Calculated properties

[r2SCAN+rVV10] C7H4Cl2O (space group P21), at 4 GPa: atomic volume = 10.0 A^3/atom [experimental value: C7H4Cl2O (P21) at ambient pressure: volume 12.56 Å³/atom (120 K, diffraction)]
[r2SCAN] BaCo4InO7 (space group F-43m): atomic volume = 13.1 A^3/atom
[PBEsol] Nb2CSb MAX phase: atomic volume = 15.5 A^3/atom
[HSE06] Sr2MgO2I2 (space group C2/m), +2% biaxial strain in the (001) plane: atomic volume = 25.7 A^3/atom
[LDA] KIF (space group No. 139): atomic volume = 25.2 A^3/atom
[PBEsol] Ta5VPtSb (space group No. 25): atomic volume = 17.0 A^3/atom
[LDA] Kr (space group Fm-3m): atomic volume = 37.8 A^3/atom
[PBEsol] HfTiO4 (space group No. 113): atomic volume = 11.3 A^3/atom
[PET-MAD-S 1.6 (machine-learned potential)] Ir2Ni2Ge3Si (space group No. 6): atomic volume = 14.4 A^3/atom
[PBEsol] LaCoSn6 (space group No. 123), P = 1.5 GPa: atomic volume = 25.0 A^3/atom
[EAM (force field)] Co5Ni4 (space group No. 139): atomic volume = 11.8 A^3/atom
[TM] Au3In4 (space group No. 12): atomic volume = 22.4 A^3/atom
[HSE06+D3(BJ)] C6H14N2O10 (space group No. 2): atomic volume = 8.5 A^3/atom [experimental value: volume 8.50 Å³/atom (93 K, diffraction)]
[r2SCAN] VGe2 (space group No. 70): atomic volume = 15.7 A^3/atom
[MACE-MPA-0 (machine-learned potential)] PdTaF6 (space group No. 225): atomic volume = 20.8 A^3/atom
[HSE06] SrNiSO6 (space group P312): atomic volume = 11.3 A^3/atom
[PBEsol] HfZr2SiO8 (space group No. 71): atomic volume = 11.4 A^3/atom
[PET-OMAD-S+D3(BJ) (machine-learned potential)] COSe (space group R3m): atomic volume = 21.6 A^3/atom
[r2SCAN] MnFe4Al3 (space group No. 123), uniaxial [001] strain of -2% (remark: doubtful: it relaxed to a cell whose proportions differ from the given one's by over 8%): atomic volume = 12.7 A^3/atom
[HISS] Pt2Pd3Si4 (space group No. 156), P = 5 GPa: atomic volume = 15.2 A^3/atom
[PET-MAD-S 1.6 (machine-learned potential)] Al3BNP3 (space group No. 8), +2% isotropic strain within the (010) plane: atomic volume = 16.0 A^3/atom
[PBEsol] Mg3ZnS4 (space group No. 215): atomic volume = 21.6 A^3/atom
[MS1] Mg2MoInO6 (space group No. 146), +1% isotropic strain within the (0001) plane: atomic volume = 11.3 A^3/atom
[PBEsol] Y2Cu2In (space group P4/mbm), +1.6% uniaxial strain along [110]: atomic volume = 20.5 A^3/atom
[PBEsol] BaSr4Y4 (space group No. 139): atomic volume = 39.7 A^3/atom
[PBEsol] ZrAl2N (space group No. 65): atomic volume = 13.8 A^3/atom
[PBEsol+D3(BJ)] Ba2PBr (space group No. 166): atomic volume = 34.1 A^3/atom
[PBEsol] Nb3TaC3 (space group No. 160): atomic volume = 12.2 A^3/atom
[PET-OMat-S (machine-learned potential)] Mn2Rh5Cu (space group No. 139) (remark: not the ground state): atomic volume = 13.6 A^3/atom
[r2SCAN] Li2ThBi2 (space group No. 164), P = 2 GPa: atomic volume = 27.4 A^3/atom
[r2SCAN] zircon-type LuVO4: atomic volume = 12.8 A^3/atom [experimental value: volume 12.80 Å³/atom (298 K, diffraction)]
[r2SCAN] BaCu4P2 (space group No. 166), -1% isotropic strain within the (0001) plane: atomic volume = 16.4 A^3/atom